* B1 cesium chloride: SevenNet-l3i5+D3(BJ) (machine-learned potential) cell volume per atom 42.7 Å^3/atom; vs observed: volume = 43.24 Å³/atom (diffraction)
* monoclinic La6BiSe5 [C2/m]: r²SCAN cell volume per atom 29.9 Å^3/atom
* trigonal YbZn2As2 [P-3m1]: PET-OMat-S (machine-learned potential) (remark: doubtful: it relaxed to a cell whose proportions differ from the given one's by over 8%) cell volume per atom 20.4 Å^3/atom
* chalcopyrite magnesium silicon nitride [I-42d]: PBEsol (remark: doubtful: it relaxed to a cell whose proportions differ from the given one's by over 8%) cell volume per atom 10.6 Å^3/atom